dititanium trioxide (Immm) | r2SCAN meta-GGA | cell volume per atom: 10 Å3/atom [expt.: Ti2O3 (R-3c): volume = 10.53 Å³/atom (diffraction)]